First-principles data

Formula	Space group	System	Theory	Remark	Result	lab value
LiZnP	P4/nmm	-	PBEsol	-	volume 16 Å³/atom	LiZnP (F-43m): volume = 16.08 Å³/atom (diffraction)
Ga2Sc2AlN5	R3m	at 3 GPa	TASK	-	theoretical smallest direct gap 2.241 eV	-
Ca3Al	Pm-3m	-	PET-OMat-S (machine-learned potential)	-	bulk modulus 24 GPa	-
Cu2SnSTeSe	P21	-	PET-MAD-S 1.6 (machine-learned potential)	-	lowest optical phonon at the zone centre (negative if imaginary) 39.32 cm⁻¹	-
Mg2SiGeSe6	R3	-	r2SCAN+D3(BJ)	-	volume 21 Å³/atom	-
Ni2CuAl3	P-3m1	-	r²SCAN	without LO-TO splitting	top optical phonon 344 cm-1	-
GaVO4	Cmcm	-	HSE06	-	theoretical band gap 4.9 eV	-
AlB2-type ScB2	P6/mmm	-	r²SCAN	-	density of states within about 0.2 eV of the Fermi level 0.282 states/eV per atom; mean Fermi velocity 6.299 10⁵ m/s	-
Na2LaBiTe4	P2/m	-	LDA	-	mean electron mass 0.23 m_e	-
Hf2MgN	Cmcm	on the lattice of Hf2ZnN	PBEsol	-	lowest optical phonon at the zone centre (negative if imaginary) 90.76 cm⁻¹	-
CaLaTi2O6	R32	-	HSE06	-	volume 12 Å³/atom	-
Ba4CaTe5	R-3m	-	r²SCAN	-	volume 42 Å³/atom	-
Ti3O	R-3c	-	PBEsol	-	volume 13 Å³/atom	Ti3O (P-31c): volume = 13.72 Å³/atom (diffraction)
ScZr2MgN	P4/mmm	-	r2SCAN+D3(BJ)+SOC	-	energy of formation -0.9 eV/atom	-
ZrZnGa2	P4/mmm	-	PBEsol	-	elastic Debye temperature 402.2 K	-
GeSiC2	P-4m2	at 2 GPa	evGW0@PBEsol	-	theoretical band gap 2.3 eV	-